Calculated properties

Hf2SSe3 (P3m1) by PET-OMat-S+D3(BJ) (machine-learned potential) => elastic constant C44 15.83 GPa, isotropic Poisson ratio (VRH) 0.215
HgCsNO3Cl2 (P63/mmc), under biaxial strain of +0.5% in the (10-10) plane by r²SCAN => cell length c 11.47 Å, calculated density 4.419 g cm⁻³, mean nearest-neighbor separation 1.933 Å, shortest Cl nearest-neighbour distance 2.315 Å, longest Cl bond length in the first coordination shell 2.315 Å, ε_zz (z normal to the (10-10) plane) -0.380 %
ZnIrSr2 (P21/m) by r²SCAN => calculated density 6.461 g cm⁻³, mean nearest-neighbor separation 2.821 Å, lattice parameter along the a axis 6.162 Å, length of lattice vector b 4.333 Å, cell length c 8.798 Å, β angle of the conventional unit cell 108.7 °
V6GeGa (Pm-3), at a pressure of 6 GPa by r²SCAN => average volume per atom 13.0 Å³ per atom
perovskite TaKO3 by GLLB-SC => computed lowest direct bandgap 4.993 eV [expt.: smallest direct gap 4.15 eV (295 K, spectroscopic ellipsometry)]
Ca2Al3Ga5 (Amm2), +2% biaxial strain in the (010) plane by r²SCAN => computed energy gap 0.00 eV
Al4CuCo2 (I4/mmm) by EAM (force field) => polycrystalline shear modulus in the Voigt-Reuss-Hill approximation 32.03 GPa, isotropic Young's modulus in the Voigt–Reuss–Hill (VRH) scheme 86.08 GPa, elastic constant C11 121.0 GPa, elastic constant C12 71.63 GPa, elastic constant C13 83.19 GPa, elastic constant C33 108.8 GPa
ZnCdTe2 (P-4m2), +3% uniaxial strain along [110], other dimensions held by r²SCAN => conduction-band effective mass 0.09 mₑ
ZrMo2O8 (P-3m1), at 1.5 GPa by rev-vdW-DF2 => average volume per atom 13.9 Å³ per atom [expt.: ZrMo2O8 (C2/c) at ambient pressure: volume 13.00 Å³/atom (diffraction)]
AlCu3Ru (I4mm) by PBEsol+SOC => density of states N(E) averaged over approximately E_F ± 0.2 eV 0.699 states/eV per atom
CoZrTaSi2 (C2/m) by r²SCAN => avg. NN distance at the Ta site (10 neighbors) 2.734 Å
Tl4CdHgSi2Te8 (P-42m) by vdW-DF-cx => computed energy gap 0.74 eV
NiLaGe (P63/mmc) by PBEsol => average volume per atom 20.5 Å³ per atom
GaBN2 (P-6m2) by QSGW => computed lowest direct bandgap 4.205 eV
MnAgK2Br6 (C2/m), nonmagnetic calculation by r²SCAN => computed energy gap 0.00 eV
Cu3Ni2 (Immm), under biaxial strain of +2% in the (100) plane by SCAN+rVV10 => density of states N(E) averaged over approximately E_F ± 0.2 eV 0.864 states/eV per atom, spin polarization P close to the Fermi level -58.03 %, largest on-site spin moment 0.469 μ_B
Ga2Ru8TaZr5 (P2/m), under biaxial strain of +1.6% in the (100) plane by HSE06 => computed energy gap 0.00 eV
AgCaAs (P63mc) by r²SCAN (remark: doubtful: it includes the strain energy of another functional's geometry) => E_form -0.85 eV/atom
Li12As2BiP (Imm2), uniaxial [010] strain of -3.6% by PBEsol+D3(BJ) (remark: doubtful) => orientationally averaged effective hole mass (harmonic average) 0.416 mₑ
AuIn5Sb6 (C222) by PBEsol => E_form -0.01 eV/atom
GaZr4SiC2 (P-6m2) by SevenNet-l3i5 (machine-learned potential) => incompressibility 137 GPa
SnBrCl (Cmmm) by GLLB-SC => computed energy gap 2.78 eV
β-GaS (P63/mmc), +1.5% uniaxial strain along [11-20] by LDA => computed lowest direct bandgap 1.412 eV [expt.: unstrained GaS (hexagonal, P63/mmc): smallest direct gap 3.05 eV]
GaAl3B2N6 (P3m1), at 10 GPa by PBEsol => orientationally averaged effective hole mass (harmonic average) 0.858 mₑ